Simulation summary

[HSE12s] GaSb in R-3m, (11-20) surface, 8.7 Å film: computed minimum direct band gap = 1.147 eV [experimental value: bulk GaSb (zincblende, F-43m): band gap = 0.81 eV (4 K)]
[optB86b-vdW] rock-salt InSe in Fm-3m, Ru substituting for In, 1 in 16 (remark: doubtful: it includes the strain energy of another functional's geometry): ΔE_sub = 0.86 eV
[HSE06 hybrid DFT] ScPd2Ga in Fm-3m, (110) surface, 6.7 Å film: average DOS within approximately ±0.2 eV of the Fermi level = 0.524 states/eV per atom
[r2SCAN meta-GGA] Rb2NiSb2 in Cmcm: volume per atom = 34.4 Å³ per atom
[r2SCAN meta-GGA] Fe2RhAu in P4/mmm, substitutional Ga impurity at the Au site, on 1 of 8 sublattice sites: cell length a = 3.845 Å, lattice parameter c = 3.770 Å, average distance from the dopant site to its 12 nearest neighbors = 2.670 Å, lattice volume change on a per-atom basis = -0.810 %
[sX-LDA] In3Al2P3As2 (1 0 0) in Imm2, 8.2 Å thick: computed minimum direct band gap = 1.573 eV
[vdW-DF2] CsKTaBr4I2 in I-4m2: volume per atom = 38.6 Å³ per atom
[revTPSS] Ta2VSi2 in P4/mbm, Hf substituting for V, 1 in 6: average DOS within approximately ±0.4 eV of the Fermi level = 0.610 states/eV per atom
[GAM] Ca5As3 in P63/mcm, Ta substituting for Ca (14-fold site), 1 in 20 (remark: doubtful: it includes the strain energy of another functional's geometry): ΔE_sub = 3.72 eV
[DFT (PBEsol)] Ca2Cu2AsSb in P-6m2, neutral missing Cu atom (next to 3 As), 24-atom simulation cell: average DOS within approximately ±0.4 eV of the Fermi level = 0.160 states/eV per atom
[TM] Z phase (TaCrN), (1 0 1) surface plane, 11.1 Å thick (remark: doubtful: it includes the strain energy of another functional's geometry): surface formation energy = 4.04 J/m2
[r2SCAN+rVV10] NiAl6 (10-11) in R-3, 13.8 Å thick: average DOS within approximately ±0.2 eV of the Fermi level = 0.362 states/eV per atom
[MS-B86bl] LiRaAgAs2 in I-4m2, neutral missing Ra atom, 25-atom simulation cell: average DOS within approximately ±0.4 eV of the Fermi level = 0.247 states/eV per atom
[r2SCAN+D3(BJ)-ATM] hafnium germanate in I41/amd, substitutional Ga impurity at the Ge site, on 1 of 8 sublattice sites: total magnetization of the cell = 1 μB, maximum atom-resolved spin moment = 0.135 μB
[MS-B86bl] PdAu4In2 in Cmmm, Cd substituting for In, 1 in 8: average DOS within approximately ±0.4 eV of the Fermi level = 0.357 states/eV per atom
[DFT (PBEsol)] Na3LiPo4Se4S4 in C222: mass per unit volume = 5.745 g cm⁻³, avg. NN distance r_NN = 2.811 Å, cell length a = 8.272 Å, b lattice parameter = 11.48 Å, lattice parameter c = 8.255 Å, mean interatomic distance between sodium and its 6 nearest neighbouring atoms = 2.961 Å
[HSE06 hybrid DFT] Zr3Ti2Ir3 in P63/mcm, substitutional Fe impurity at the Ir site, doped with 8.33% iron: average DOS within approximately ±0.4 eV of the Fermi level = 0.725 states/eV per atom
[AM05] Mg4Rh7As6 in Im-3m, substitutional Mn impurity at the Mg site, on 1 of 8 sublattice sites (remark: doubtful: it includes the strain energy of another functional's geometry): ΔE_sub = 1.43 eV
[r2SCAN meta-GGA] Zr2Ge in P4/nmm: average DOS within approximately ±0.2 eV of the Fermi level = 0.635 states/eV per atom
[DFT (PBEsol)] K3H2GeNO3 in P-1, neutral missing H atom (site 2 of 2), 40-atom simulation cell: total magnetization of the cell = 1 μB, maximum atom-resolved spin moment = 0.254 μB
[r2SCAN+D3(BJ)] PdTa2S4TeSe in Cm: computed band gap E_g = 0.00 eV
[HSEsol] scandium thiophosphate, atomically thin sheet: computed largest E_g near the Fermi energy = 2.978 eV, computed HOMO-LUMO energy gap ΔE_HL = 2.978 eV
[r2SCAN+D3(BJ)] In2Ga2SSe3 in P1, neutral missing Ga atom (site 3 of 4), 32-atom simulation cell: average outward displacement of the defect's nearest neighbors = -0.259 Å, maximum change in position of a host atom = 1.423 Å
[r2SCAN+SOC] Mg9LaSc2 in C2/m, neutral missing Mg atom (10-fold site), 36-atom simulation cell: average DOS within approximately ±0.4 eV of the Fermi level = 0.859 states/eV per atom